DFT results

1. Ga2 Mg1 O6 Te1 in C2/c, No. 15: DFT (r2SCAN) gap slope with pressure 17.2 meV/GPa, calculated gap slope with log volume -1.77 eV, calculated least direct gap slope with log volume -1.30 eV, hydrostatic bulk modulus 103 GPa
2. Ca1 O4 V2 in P2_1/m, No. 11: r2SCAN+U gap slope with pressure -9.3 meV/GPa, calculated gap slope with log volume 1.23 eV, calculated least direct gap slope with log volume 1.74 eV, log moment slope with log volume 0.27, hydrostatic bulk modulus 132 GPa
3. botallackite (Cu2(OH)3Cl): r2SCAN+rVV10 gap slope with pressure 24.6 meV/GPa, calculated gap slope with log volume -1.16 eV, calculated least direct gap slope with log volume -0.26 eV, log moment slope with log volume -0.04, hydrostatic bulk modulus 47.2 GPa
4. NH4V3O8 in P21/m: r2SCAN+rVV10 gap slope with pressure 19.8 meV/GPa, calculated gap slope with log volume -0.55 eV, calculated least direct gap slope with log volume -0.29 eV, hydrostatic bulk modulus 27.6 GPa
5. BaYCuTe3 in P21/m: r2SCAN+rVV10 gap slope with pressure -32.7 meV/GPa, calculated gap slope with log volume 1.27 eV, calculated least direct gap slope with log volume 1.27 eV, hydrostatic bulk modulus 38.7 GPa
6. Al1 In1 Mo1 O6 in P4_2nm, No. 102: DFT (r2SCAN) gap slope with pressure 4.4 meV/GPa, calculated gap slope with log volume -0.92 eV, calculated least direct gap slope with log volume -0.92 eV, hydrostatic bulk modulus 210 GPa
7. Cs2SnS3 in C2/m: r2SCAN+rVV10 gap slope with pressure 62.5 meV/GPa, calculated gap slope with log volume -1.05 eV, calculated least direct gap slope with log volume -1.05 eV, hydrostatic bulk modulus 16.7 GPa
8. NiIn2SnO6 in R3: r2SCAN+U gap slope with pressure 16.4 meV/GPa, calculated gap slope with log volume -2.84 eV, calculated least direct gap slope with log volume -2.79 eV, log moment slope with log volume 0.00, hydrostatic bulk modulus 173 GPa
9. Ga1 In1 O6 Te1 in P-31c, No. 163: DFT (r2SCAN) gap slope with pressure 53.3 meV/GPa, calculated gap slope with log volume -9.11 eV, calculated least direct gap slope with log volume -9.59 eV, hydrostatic bulk modulus 171 GPa
10. C2 Cl9 La5 in P-1, No. 2: DFT (r2SCAN) gap slope with pressure -45.7 meV/GPa, calculated gap slope with log volume 1.64 eV, calculated least direct gap slope with log volume 1.28 eV, hydrostatic bulk modulus 36.0 GPa
11. huntite-type SmFe3(BO3)4: r2SCAN+U (remark: 4f levels left out; 4f moments left out) gap slope with pressure 16.3 meV/GPa, calculated gap slope with log volume -2.81 eV, calculated least direct gap slope with log volume -2.87 eV, log moment slope with log volume 0.04, hydrostatic bulk modulus 172 GPa
12. K2Li2TiSe4 in I-42m: r2SCAN+rVV10 gap slope with pressure -2.3 meV/GPa, calculated gap slope with log volume 0.05 eV, calculated least direct gap slope with log volume -0.29 eV, hydrostatic bulk modulus 20.0 GPa
13. Sr2ZnHfS5 in Cmc21: DFT (r2SCAN) gap slope with pressure -53.5 meV/GPa, calculated gap slope with log volume 2.74 eV, calculated least direct gap slope with log volume 2.48 eV, hydrostatic bulk modulus 51.3 GPa
14. tetragonal CaTiO3 perovskite: DFT (r2SCAN) gap slope with pressure 19.6 meV/GPa, calculated gap slope with log volume -3.68 eV, calculated least direct gap slope with log volume -3.65 eV, hydrostatic bulk modulus 188 GPa [measured: CaTiO3 (Pnma): bulk modulus 170 GPa (in situ X-ray diffraction equation of state)]
15. F1 Nd1 O1 in Pnma, No. 62: DFT (r2SCAN) (remark: 4f levels left out) gap slope with pressure 10.5 meV/GPa, calculated gap slope with log volume -1.32 eV, calculated least direct gap slope with log volume -2.53 eV, hydrostatic bulk modulus 126 GPa
16. P2 Se1 in P2_1/m, No. 11: r2SCAN+rVV10 gap slope with pressure -65.1 meV/GPa, calculated gap slope with log volume 1.61 eV, calculated least direct gap slope with log volume -1.14 eV, hydrostatic bulk modulus 24.7 GPa
17. Mg9 O24 V10 in P-1, No. 2: r2SCAN+U gap slope with pressure -5.4 meV/GPa, calculated gap slope with log volume 0.92 eV, calculated least direct gap slope with log volume 0.93 eV, log moment slope with log volume 0.25, hydrostatic bulk modulus 170 GPa
18. F13 Nb2 in P-1, No. 2: r2SCAN+rVV10 gap slope with pressure -151 meV/GPa, calculated gap slope with log volume 1.91 eV, calculated least direct gap slope with log volume 1.84 eV, log moment slope with log volume 0.03, hydrostatic bulk modulus 12.6 GPa
19. Al2 Mg1 O6 V1 in P1, No. 1: r2SCAN+U gap slope with pressure -7.0 meV/GPa, calculated gap slope with log volume 1.51 eV, calculated least direct gap slope with log volume 0.58 eV, log moment slope with log volume 0.33, hydrostatic bulk modulus 215 GPa
20. Co2 La2 O3 Se2 in I4/mmm, No. 139: DFT (r2SCAN) gap slope with pressure -15.9 meV/GPa, calculated gap slope with log volume 1.30 eV, calculated least direct gap slope with log volume 1.23 eV, log moment slope with log volume 0.13, hydrostatic bulk modulus 81.9 GPa
21. Co1 Cu1 F7 in Imma, No. 74: r2SCAN+U gap slope with pressure -27.0 meV/GPa, calculated gap slope with log volume 0.40 eV, calculated least direct gap slope with log volume 0.59 eV, log moment slope with log volume -0.02, hydrostatic bulk modulus 14.8 GPa
22. vacancy-ordered double perovskite Rb2PdCl6 in Fm-3m, No. 225: r2SCAN+rVV10 gap slope with pressure -91.9 meV/GPa, calculated gap slope with log volume 1.82 eV, calculated least direct gap slope with log volume 1.76 eV, hydrostatic bulk modulus 19.8 GPa
23. Er2MgSe4 in Fd-3m: r2SCAN+rVV10 (remark: 4f levels left out) gap slope with pressure -26.3 meV/GPa, calculated gap slope with log volume 1.59 eV, calculated least direct gap slope with log volume 1.59 eV, hydrostatic bulk modulus 60.6 GPa
24. Ag1 Cu1 Si1 Te4 Zn1 in I-4, No. 82: r2SCAN+rVV10 gap slope with pressure 48.6 meV/GPa, calculated gap slope with log volume -2.68 eV, calculated least direct gap slope with log volume -2.68 eV, hydrostatic bulk modulus 55.0 GPa
25. Al1 Ga1 Te4 Zn1 in I-4, No. 82: r2SCAN+rVV10 gap slope with pressure -80.3 meV/GPa, calculated gap slope with log volume 2.99 eV, hydrostatic bulk modulus 37.2 GPa
26. Ca1 Mn1 O3 in Cmcm, No. 63: r2SCAN+U gap slope with pressure 30.5 meV/GPa, calculated gap slope with log volume -5.92 eV, calculated least direct gap slope with log volume -5.92 eV, log moment slope with log volume 0.52, hydrostatic bulk modulus 194 GPa [measured: Ca1 Mn1 O3 (orthorhombic perovskite, Pnma): bulk modulus 154.4 GPa (powder, energy-dispersive XRD under pressure)]
27. Bi2 Ge1 Mn1 S6 in R3, No. 146: DFT (r2SCAN) gap slope with pressure -57.4 meV/GPa, calculated gap slope with log volume 2.98 eV, calculated least direct gap slope with log volume 0.65 eV, log moment slope with log volume 0.22, hydrostatic bulk modulus 51.8 GPa
28. ordered BaTe0.5Se0.375S0.125 in R-3m, No. 166: r2SCAN+rVV10 gap slope with pressure -53.4 meV/GPa, calculated gap slope with log volume 1.96 eV, hydrostatic bulk modulus 36.7 GPa
29. Tb2O(SeO3)2 in P42/ncm: DFT (r2SCAN) (remark: 4f levels left out) gap slope with pressure -52.9 meV/GPa, calculated gap slope with log volume 6.10 eV, calculated least direct gap slope with log volume 6.10 eV, hydrostatic bulk modulus 115 GPa
30. defect chalcopyrite CdGa2Se4: r2SCAN+rVV10 gap slope with pressure 50.4 meV/GPa, calculated gap slope with log volume -2.08 eV, calculated least direct gap slope with log volume -2.08 eV, hydrostatic bulk modulus 41.1 GPa [measured: bulk modulus 41.5 GPa (experimental value quoted from Grzechnik et al.)]
31. Al1 Mo4 S8 in R3m, No. 160: DFT (r2SCAN) gap slope with pressure -14.8 meV/GPa, calculated gap slope with log volume 1.45 eV, calculated least direct gap slope with log volume 0.99 eV, log moment slope with log volume 0.47, hydrostatic bulk modulus 98.1 GPa
32. Fe2 O5 Sr3 in Cmmm, No. 65: r2SCAN+U gap slope with pressure -8.9 meV/GPa, calculated gap slope with log volume 0.74 eV, calculated least direct gap slope with log volume 0.57 eV, log moment slope with log volume 0.06, hydrostatic bulk modulus 82.8 GPa